DFT results

crystal & symmetry & case & theory & remark & result & experiment \\
\hline
Al1 B1 Na2 O4 & I$\bar{4}$, no. 82 & - & AFQMC on the volume (against r2SCAN) & - & relative AFQMC correction to the equilibrium volume 0.3 % & - \\
strontium orthoplumbate & Pbam, no. 55 & - & DD-r2SCANH with spin-orbit coupling & - & calculated band gap E$_g$ 3.5 eV & band gap = 1.75 eV (orthorhombic Pbam, powder, 300 K, UV-Vis diffuse reflectance) \\
Ge2 Ir1 Y2 & C2/m, no. 12 & - & r2SCAN meta-GGA & - & net magnetization 0.0 μB per atom & - \\
Ca3Bi2O & Pbam & - & r2SCAN+rVV10 & - & net magnetization 0.0 μB per atom & - \\
Cr5 O12 & Pbcn, no. 60 & - & r2SCAN+U & - & crystallographic density D$_x$ 3.71 g/cm³; energy relative to the most stable decomposition products 15 meV atom⁻¹ & - \\
NaC$_6$H$_3$O$_4$N$_2$·2H$_2$O(011) slab & P$\bar{1}$, no. 2 & - & r2SCAN meta-GGA & - & surface energy 0.2 J/m^2 & - \\
Co1 Ni2 Sc4 & R$\bar{3}$m, no. 166 & - & r2SCAN meta-GGA & - & net magnetization 0.0 μB per atom & - \\
double perovskite LiLa$_2$ReO$_6$ & - & - & r2SCAN meta-GGA & - & volume per atom 12 Å³/atom & - \\
Fe1 Mg1 Pt6(111) slab & P4/mmm, no. 123 & - & r2SCAN meta-GGA & - & surface energy 2.0 J/m^2 & - \\
Ni3 Zn1 & I4/mmm, no. 139 & - & the RPA on formation and cohesion (on r2SCAN's orbitals) & - & RPA cohesive energy 3.64 eV per atom; ΔE$_f$^RPA -0.17 eV per atom & - \\
As3 Sb1 Te6 & Cm, no. 8 & light: sun, lifetime: 1, gap: HSE06, bands: semilocal, shift: 0.19 & AMSET (on r2SCAN's bands) & with an input set by hand & electron mobility (μ$_e$) of the cell's absorber 164.9 cm² V⁻¹ s⁻¹; μ$_h$ in the photovoltaic cell 145.9 cm² V⁻¹ s⁻¹ & - \\
X2-scandium monosilicate & - & compare: mixture & LDA against the same mixture relaxed again & - & LDA energy relative to the mixture of competing phases 21 meV atom⁻¹ & - \\
Ag1 Ga1 Mg1 Te3 & Cm, no. 8 & - & r2SCAN meta-GGA & - & volume per atom 32 Å³/atom & - \\
Ca2 Ga2 O5 & Ima2, no. 46 & - & r2SCAN meta-GGA & - & crystallographic density D$_x$ 4.58 g/cm³; energy relative to the most stable decomposition products 9 meV atom⁻¹; E$_{coh}$ 5.30 eV per atom & - \\
distrontium rhodate & I4/mmm, no. 139 & j: 0.2, double counting: following, bands: pbesol, kelvin: 600 & PBEsol+DMFT at 600 K with J = 0.2 eV & - & relative DMFT spectral weight of the magnetic ions at the poorer gap edge (taken as 0 for no gap or a gap set by a wide band) 0.00 % & - \\
Mg1 O5 V2 & Cmcm, no. 63 & - & HSE06 hybrid DFT & - & calculated band gap E$_g$ 3.8 eV & - \\